Computed values

tetragonal Zr₃Fe₂Ni in I4/mmm was studied in SevenNet-l3i5 (machine-learned potential), where its V/N equals 16.3 Å^3/atom.
ZnAl2SiN4 in Pm was studied in r2SCAN, where its V/N equals 10.4 Å^3/atom.
Within r2SCAN, monoclinic Cu₂B₂S₃Se in Pc (uniaxial strain ∥ [100]: -3%) is found to have a V/N of 14.5 Å^3/atom.
Within LDA, trigonal W₂Si in P3̄1m is found to have a V/N of 17.2 Å^3/atom.
CuMoSe4 in P1 (P1 order with 67% unlike pairs) was studied in PBEsol (remark: doubtful: a label or description may not fit the structure that was computed), where its V/N equals 19.4 Å^3/atom.
hexagonal MnAl₆Ge₂ in P6̄2m was studied in LDA, where its V/N equals 15.3 Å^3/atom.
monoclinic Ga₄Al₂AsSb₅ in C2 ((001) in-plane biaxial strain of +1%) was studied in HSE06, where its V/N equals 28.3 Å^3/atom.
Ge4SeTe3 in Cm (-1.2% biaxial strain in the (001) plane) was studied in HSE06, where its V/N equals 26.0 Å^3/atom.
orthorhombic TiNbRu₂Co₂ in Imm2 ((010) in-plane biaxial strain of +0.75%) was studied in HSE06, where its V/N equals 13.6 Å^3/atom.
rhombohedral ordered InP₀.₂₅Sb₀.₇₅ in R3m (uniaxial strain ∥ [0001]: -2.25%) was studied in PBEsol, where its V/N equals 31.9 Å^3/atom.
Within PET-OMAD-S (machine-learned potential), rhombohedral Bi₃In₃ZrTe₈ in R3̄m is found to have a V/N of 33.0 Å^3/atom.
Within r2SCAN, Ir3Pd5 in P4/mmm is found to have a V/N of 14.7 Å^3/atom.
tetragonal Al₃Mo₂Cu in P4/mmm ((001) in-plane biaxial strain of -1%) was studied in PET-OMAD-S (machine-learned potential), where its V/N equals 14.5 Å^3/atom.
cubic Ca₆Sc₂O in Fm3̄m was studied in vdW-DF3-opt1, where its V/N equals 29.4 Å^3/atom.
monoclinic Hf₂W in C2/m was studied in r2SCAN, where its V/N equals 19.8 Å^3/atom.
1T-SiTe₂ (uniaxial strain ∥ [112̄0]: +1.5%) was studied in rVV10, where its V/N equals 28.8 Å^3/atom.
rhombohedral Mo₃Rh₂Cu₃ in R32 was studied in PBEsol, where its V/N equals 13.7 Å^3/atom.
Within LDA, CsRbWO4 in I-4 is found to have a V/N of 28.3 Å^3/atom.
Co5AlCu in I4mm was studied in EAM (force field) (remark: doubtful: it relaxed to a cell whose proportions differ from the given one's by over 8%), where its V/N equals 11.9 Å^3/atom.
cubic CrAl in Fd3̄m ((110) in-plane biaxial strain of -1.5%) was studied in r2SCAN, where its V/N equals 13.4 Å^3/atom.
orthorhombic Au₃Cu in Pmmn was studied in HSE06, where its V/N equals 16.4 Å^3/atom. Experimentally, Au3Cu (Pm-3m) has a volume of 17.07 Å³/atom (diffraction).
Within PBEsol, tetragonal La₃YIn₄ in P4/mmm is found to have a V/N of 28.4 Å^3/atom.
Within r2SCAN, orthorhombic ZrTi₂MoZn₂ in Cmmm is found to have a V/N of 16.6 Å^3/atom.
Within r2SCAN, corundum-type V2O3 in R-3c (at 9 GPa) is found to have a V/N of 9.7 Å^3/atom. As measured, V2O3 (R-3c) at ambient pressure has a volume of 9.86 Å³/atom (diffraction).